Simulation summary

At the PET-OMAD-S (machine-learned potential) level, sodium tetrathiostannate (P-42₁c) (uniaxially strained by +1% along [110]) shows a volume per atom of 23.6 Å³/atom.

According to MACE-MPA-0 (machine-learned potential), TlAsGe₂N₄ (I-4) has a minimum optical phonon frequency ω_min at the Γ point (imaginary modes negative) of -158.0 cm⁻¹.

According to DFT (LDA), omega-phase titanium has a DOS near EF (about ±0.2 eV) of 0.982 states/eV per atom, an avg. Fermi velocity vF of 2.425 10⁵ m/s, an intraband plasma frequency ωp (isotropic average) of 3.639 eV, a ħω_p,ab of 3.634 eV, an ωp ∥ c of 3.648 eV and a (ρλ)_avg over directions of 11.80 10⁻¹⁶ Ω m². When Ti (P63/mmc) is measured, the plasma energy is 2.52 eV (Drude fit by eye to infrared optical constants).

According to DFT-PBEsol, MnSe (R-3m) (-1.5% biaxial strain in the (0001) plane) has a calculated energy band gap of 0.19 eV. Measurements on unstrained MnSe (NaCl type, Fm-3m) find a band gap of 2.5 eV.

According to rigid-ion Morse (force field), Zn₂SnGeO₆ (R3) (-1.2% biaxial strain parallel to (0001)) has a strain energy of 3.976 meV/atom and a direction-averaged in-plane stress σip (positive for tension) of -5.158 GPa.

According to DFT-PBE, FeCo2NiB4 (Pm) has a calculated energy band gap of 0.00 eV.

At the DFT-PBEsol level, AuH (gold hydride) (P6₃mc) shows a mass per unit volume of 14.23 g/cc, a lattice parameter along the a axis of 2.975 Å, a length of lattice vector c of 6.028 Å and an average nearest-neighbor distance at the 4-coordinate Au site of 1.970 Å.

At the optB88-vdW level, CuAsF4 (Cmmm) (at 8 GPa) shows a magnetization M of 0.02 μB/atom.